Computed values

- BaCoSO (Cmcm), +1% biaxial strain in the (100) plane: PBEsol+U largest single-site spin moment (m_max) 2.617 μB; vs expt.: unstrained BaCoSO (orthorhombic, BaZnSO type, Cmcm): ordered moment = 3.017 μB (single crystal, for Co, 100 K, neutron Laue diffraction refinement)
- Ba2SbVO6 (P4/mmm), spins alternating (110) planes: GGA-PBE largest single-site spin moment (m_max) 0.864 μB, relative energy vs. FM start 109.0 meV per V atom
- Nd2PdO4 (I4/mmm): GGA-PBE largest single-site spin moment (m_max) 2.911 μB
- HfTi2VO8 (P2/m): r2SCAN+rVV10 largest single-site spin moment (m_max) 1.007 μB
- VNbO4 (P2_1): HSE largest single-site spin moment (m_max) 1.823 μB
- CoNiF4 (Cmmm), +2.4% shear strain between [001] and [010]: GGA-PBE largest single-site spin moment (m_max) 2.622 μB, energy difference ΔE with respect to the unstrained lattice -30.07 meV atom⁻¹, shearing stress (τ) 0.853 GPa
- NiIr2Sn2 (I4_1/amd): GGA-PBE largest single-site spin moment (m_max) 0.000 μB
- MnCoOS (Cm), +1% uniaxial strain along [010]: GGA-PBE largest single-site spin moment (m_max) 4.074 μB, energy difference ΔE with respect to the unstrained lattice 0.423 meV atom⁻¹, stress along the uniaxial loading direction (positive for tension) 0.911 GPa